DFT results

rVV10 predicts that C6H9N5Pd (P-1) (at a pressure of 8 GPa) has a volume of 8 Å³/atom. Measurements on C6H9N5Pd (P-1) at ambient pressure find a volume of 10.02 Å³/atom (150 K, diffraction).